How well do first-principles methods describe C12H12Cl4N2O2U (P-1)?

Volume. Calculations give 12.31 Å³/atom with r2SCAN+rVV10. Measurements give 12.92 Å³/atom (298 K, diffraction).